DFT results

Compound & Symmetry & System & Method & Remark & Result & measured \\
\hline
SnGe2C & R3m & at 6 GPa & BEEF-vdW & - & near-Fermi-level density of states (DOS, window half-width ≈ 0.2 eV) 0.060 states/eV per atom & - \\
rhombohedral K$_{3}$PS$_{3}$ & R3m, #160 & - & PBEsol & - & C33 55.94 GPa; C44 8.79 GPa; VRH Poisson's ratio 0.280; aggregate compressional wave velocity V$_{P}$ 3.785 km s⁻¹; shear sound speed (polycrystalline) 2.091 km s⁻¹; Debye temperature (elastic) 232.1 K & - \\
rhombohedral Ba$_{2}$AgAs & R3m, #160 & - & r2SCAN & - & V/N 40.0 Å³ per atom & - \\
tetragonal SnGe$_{3}$Se$_{8}$ & P$\bar{4}$, #81 & - & PBEsol & - & polarization-averaged long-wavelength refractive index 2.859 & - \\
tetragonal Mg$_{4}$AuCu & I422, #97 & - & PBEsol & - & ρλ along the c-axis 11.43 10⁻¹⁶ Ω m² & - \\
Rb2PbZnF6 & Fm-3m & at 5 GPa & mTASK & - & calculated E$_{g}$ (direct) 6.991 eV & - \\
orthorhombic BaSrCdF$_{6}$ & Imm2, #44 & - & GAM & - & calculated electronic band gap 4.94 eV & - \\
rhombohedral B$_{6}$C & R$\bar{3}$m, #166 & - & PBEsol & - & V/N 7.7 Å³ per atom & B6C (Cmcm): volume 8.21 Å³/atom (diffraction) \\
trigonal SrZrTeO$_{6}$ & P312, #149 & - & MACE-MPA-0 (machine-learned potential) & - & G$_{VRH}$ 40.03 GPa; modulus of elasticity (Hill average) 103.5 GPa; C11 185.7 GPa; C12 91.83 GPa; C13 42.52 GPa; C33 94.03 GPa & - \\
Ruddlesden-Popper Sr$_{3}$Fe$_{2}$O$_{6}$ & I4/mmm, #139 & - & PBEsol & not the ground state & magnetic moment 0.76 Bohr magnetons per atom & - \\
monoclinic Na$_{2}$LaBiS$_{4}$ & P2/m, #10 & - & SevenNet-l3i5 (machine-learned potential) & without LO-TO splitting & highest-frequency Γ mode without LO–TO splitting 250 cm⁻¹ & - \\
RbK3AuICl2 & Pm & - & PBEsol & - & G$_{VRH}$ 7.27 GPa; modulus of elasticity (Hill average) 18.70 GPa; highest zone-center phonon frequency of the computed cell 143.3 cm⁻¹; mixing energy relative to Rb$_{4}$AuICl$_{2}$ and K$_{4}$AuICl$_{2}$ in the P2/m structure 3.813 meV per atom; VRH Poisson's ratio 0.285; aggregate compressional wave velocity V$_{P}$ 2.654 km s⁻¹ & - \\
A15 V$_{3}$Ir & Pm$\bar{3}$n, #223 & (111)-plane biaxial strain: +1.2% & r²SCAN+D3(BJ) & - & V/N 13.4 Å³ per atom & unstrained V3Ir (Pm-3n): volume 13.70 Å³/atom (diffraction) \\
InB3N3P & R3m & - & LDA & doubtful & conduction-band effective mass 0.49 m0 & - \\
trigonal AlSiCN & P3m1, #156 & (11$\bar{2}$0)-plane biaxial strain: +3% & r2SCAN & - & min. optical phonon freq. at Γ (imag. as negative) 252.7 cm⁻¹; orientation-averaged phonon thermal conductivity at 300 K 201.9 W/m-K; in-plane (⊥ c) lattice thermal conductivity at 300 K 227.8 W/m-K; c-axis κ$_{lat}$ at 300 K 150.0 W/m-K; lattice thermal conductivity (κ$_{xx}$ + κ$_{yy}$ + κ$_{zz}$)/3 at 300 K with one isotope per element 207.3 W/m-K & - \\
hexagonal BaBr2 & P-62m & - & r2SCAN & - & min. optical phonon freq. at Γ (imag. as negative) 37.82 cm⁻¹; mean electronic dielectric constant ε$_{∞}$ 3.454; polarization-averaged long-wavelength refractive index 1.859; birefringence n$_{∥}$ − n$_{⊥}$ relative to the optic axis -0.025 & BaBr2 (Pnma): refractive index 1.793 (at 589 nm) \\